CrPd6In in P4/mmm (+1.5% uniaxial strain along [100]) was studied in DFT (PBEsol), where its theoretical band-gap energy equals 0.00 eV. Within HSE06+D3(BJ), C4H4As8 in P21/c is found to have a theoretical band-gap energy of 0.85 eV. Within r2SCAN meta-GGA, PdO2F in C2221 is found to have a theoretical band-gap energy of 0.00 eV. Within HSE06 hybrid DFT, TlSe-type GaInSe2 (+0.8% axial strain in the [110] direction) is found to have a theoretical band-gap energy of 0.27 eV. Within r2SCAN meta-GGA, CoNi3Se4 in P-43m is found to have a theoretical band-gap energy of 0.00 eV. When ZrTiO4 (alloy, Pbcn) is measured, the band gap is 3.65 eV (diffuse reflectance at room temperature). Within DFT (PBEsol), ZrTiO4 in P-421m is found to have a theoretical band-gap energy of 2.31 eV. Co3Pd2Ni3 in P3m1 was studied in HSE03, where its theoretical band-gap energy equals 0.00 eV. As measured, Al2Ru (Fddd) has a band gap of 0.3 eV (polycrystal, 95% dense, Arrhenius fit of resistivity above 500 K). orthorhombic Al2Ru in Fddd, No. 70 was studied in r2SCAN meta-GGA, where its theoretical band-gap energy equals 0.17 eV. monoclinic Ni3Ru3Ge2Si2 in Cm, No. 8 was studied in HSE06 hybrid DFT, where its theoretical band-gap energy equals 0.00 eV. Within DFT-LDA, tetragonal Cd4SSeTe2 in I-42m, No. 121 is found to have a theoretical band-gap energy of 0.33 eV. Si3CGe2 in Imm2 (at 6 GPa) was studied in optB88-vdW, where its theoretical band-gap energy equals 0.00 eV. Within DFT-LDA, tetragonal CdPt2Mn in P4/mmm, No. 123 is found to have a theoretical band-gap energy of 0.00 eV. Within DFT (PBEsol), triclinic Pt2S3Te in P-1, No. 2 is found to have a theoretical band-gap energy of 0.00 eV. Experiment gives TiO2 (phase not stated) a band gap of 3.0 eV (298 K). Within AM05, hexagonal TiO2 in P63/mmc, No. 194 is found to have a theoretical band-gap energy of 3.29 eV. Within HSEsol, monoclinic ferrocene (C10H10Fe) (pressurized to 1 GPa) is found to have a theoretical band-gap energy of 4.85 eV. Within HSE06 hybrid DFT, rhombohedral Al3CrCd2O8 in R-3m, No. 166 is found to have a theoretical band-gap energy of 4.13 eV.